DFT results

We ran GGA-PBEsol on Zn3S2Se (#156) and found that its average volume per atom is 20.2 Å³/atom.
When Al2CuRu (#65) is calculated with PET-MAD-S 1.6 (machine-learned potential), the average volume per atom is 13.0 Å³/atom.
When Ca2TiCoO6 (P4/mmm) is calculated with PET-OMat-S (machine-learned potential), the average volume per atom is 11.1 Å³/atom.
When half-Heusler CoNbSb (under biaxial strain of +1.6% in the (001) plane) is calculated with r2SCAN meta-GGA, the average volume per atom is 17.8 Å³/atom.
When MgHg2STe2 (P3m1) is calculated with GGA-PBEsol, the average volume per atom is 30.8 Å³/atom.
When AlBe (#221) is calculated with DFT-LDA, the average volume per atom is 11.9 Å³/atom.
We ran MACE-MPA-0 (machine-learned potential) on FeCo (#221) (uniaxially strained by +1% along [111]) and found that its average volume per atom is 11.7 Å³/atom. In the lab, unstrained FeCo (Pm-3m) shows a volume of 11.66 Å³/atom (diffraction).
We ran PET-OMat-S (machine-learned potential) on Zn7S4Se3 (R3m) (-0.75% biaxial strain in the (0001) plane) and found that its average volume per atom is 21.4 Å³/atom.
When CsNa2CuSe2 (P4mm) is calculated with DFT-LDA, the average volume per atom is 28.0 Å³/atom.
We ran GGA-PBEsol on CrSb2 (Pnn2) (-1.2% uniaxial strain along [010]) and found that its average volume per atom is 21.8 Å³/atom. As measured, unstrained CrSb2 (Pnnm) has a volume of 22.59 Å³/atom (diffraction).
When YScAlN3 (Pmmm) is calculated with PET-MAD-S 1.6+D3(BJ) (machine-learned potential), the average volume per atom is 11.5 Å³/atom.
We ran GGA-PBEsol on In4Ag3 (#139) and found that its average volume per atom is 20.7 Å³/atom.
When K4SbVO6 (#143) is calculated with GGA-PBE, the average volume per atom is 18.0 Å³/atom.
When WSSe (R3m) (at 1 GPa) is calculated with PET-MAD-S 1.6+D3(BJ) (machine-learned potential), the average volume per atom is 18.7 Å³/atom.
We ran GGA-PBE on rock-salt CdSe and found that its average volume per atom is 23.7 Å³/atom. Experimentally, CdSe (P63mc) has a volume of 28.05 Å³/atom (diffraction).
We ran PBE+U on Fe2Ag14O9 (#147) and found that its average volume per atom is 15.1 Å³/atom.
When MnZnTe2 (R-3m) is calculated with CHGNet 0.3.0 (machine-learned potential), the average volume per atom is 24.5 Å³/atom.
When MnTm6Ge2S14 (#143) is calculated with GGA-PBE, the average volume per atom is 20.7 Å³/atom.
We ran MS2 on α-CsPbI3 (Pm-3m) and found that its average volume per atom is 50.3 Å³/atom. Experimentally, CsPbI3 (Pnma) has a volume of 44.39 Å³/atom (293 K, diffraction).
We ran PET-MAD-S 1.6 (machine-learned potential) on Ba4AlSn3 (Pmm2) and found that its average volume per atom is 39.2 Å³/atom.
When W5Mo (#65) (P = 3 GPa) is calculated with GGA-PBE, the average volume per atom is 15.9 Å³/atom.
We ran PET-OMat-S (machine-learned potential) on 4H-Ag (P63/mmc) (+2.4% biaxial strain in the (0001) plane) and found that its average volume per atom is 18.3 Å³/atom. As measured, unstrained Ag (P63/mmc) has a volume of 18.04 Å³/atom (diffraction).
When AlSc2N3 (#139) (uniaxially strained by +1% along [110]) is calculated with r2SCAN meta-GGA, the average volume per atom is 10.5 Å³/atom.
We ran DFT-LDA on AlGaTi2 (#123) (under biaxial strain of +0.75% in the (001) plane) and found that its average volume per atom is 15.1 Å³/atom.